## Dion–Jacobson layered perovskite RbLaNb₂O₇ [No. 123]
r²SCAN results
bulk modulus: 84 GPa

## AuPb₂ [No. 140]
r²SCAN results
bulk modulus: 63 GPa

## Li₂PdF₆ [No. 12]
r²SCAN+rVV10 results
bulk modulus: 33 GPa

## NaBeAs [No. 194]
r²SCAN+rVV10 results
bulk modulus: 49 GPa

## AgPN₂ [No. 122]
r²SCAN+rVV10 results
bulk modulus: 204 GPa

## Tl2UO4 [Pbam]
r²SCAN results
bulk modulus: 43 GPa

## Li₂CuO₂ [No. 71]
r²SCAN results
bulk modulus: 101 GPa

## NaIrTe4 [P21/c]
r²SCAN results
bulk modulus: 55 GPa

## Y₂CoIn₈ [No. 123]
r²SCAN results
bulk modulus: 69 GPa

## Fe₃NiSi₄ [No. 146], no spin
r²SCAN results
bulk modulus: 236 GPa

## PdNbS₂ [No. 194]
r²SCAN results
bulk modulus: 114 GPa

## Lu₂IrO₅ [No. 12]
r²SCAN results
bulk modulus: 173 GPa

## CeScS2 [Fd-3m]
GGA-PBE results
bulk modulus: 87 GPa

## tetragonal spinel CoV₂O₄
r²SCAN+U results
bulk modulus: 187 GPa
lab value: CoV2O4 (cubic normal spinel, paramagnetic, Fd-3m): bulk modulus 178.5 GPa (powder, 295 K, synchrotron XRD in diamond anvil cell)

## Si₂B₁₁O₁₀S₇ [No. 147]
r²SCAN+rVV10 results
bulk modulus: 45 GPa

## monoclinic ReO₂
GGA-PBE results
bulk modulus: 281 GPa

## LaB₃O₆ [No. 4]
r²SCAN results
bulk modulus: 160 GPa

## RbGdSe2 [R-3m]
r²SCAN results
bulk modulus: 38 GPa

## pyrite-type NiS2 [Pa-3]
GGA-PBE results
bulk modulus: 105 GPa
lab value: bulk modulus 109 GPa (vaesite, linear P-V fit to 4 GPa, static compression)

## Ba₄Cu₂InVO₁₀ [No. 42]
r²SCAN results
bulk modulus: 99 GPa

## TlCrO₂ [No. 11]
r²SCAN+rVV10 results
bulk modulus: 40 GPa

## Gd₂Pt₁₇ [No. 187]
GGA-PBE results
bulk modulus: 195 GPa

## YbAuSb [No. 186]
r²SCAN results
bulk modulus: 68 GPa

## Cs₂HgO₂ [No. 139]
r²SCAN+rVV10 results
bulk modulus: 28 GPa

## RbLi₂YF₆ [No. 11]
r²SCAN results
bulk modulus: 51 GPa

## KAu2AsP2 [C2/c]
r²SCAN+rVV10 results
bulk modulus: 49 GPa

## NbZn [P4/mmm]
r²SCAN results
bulk modulus: 157 GPa

## LiBO₂ [No. 14], no spin
r²SCAN+rVV10 results
bulk modulus: 68 GPa

## Gd₂MgPd₂ [No. 127]
GGA-PBE results
bulk modulus: 70 GPa

## SrMgSnF₆ [No. 31]
r²SCAN+rVV10 results
bulk modulus: 35 GPa

## In₃AlTe₆ [No. 8]
r²SCAN results
bulk modulus: 14 GPa

## Ca₂PbO₄ [No. 55]
r²SCAN results
bulk modulus: 118 GPa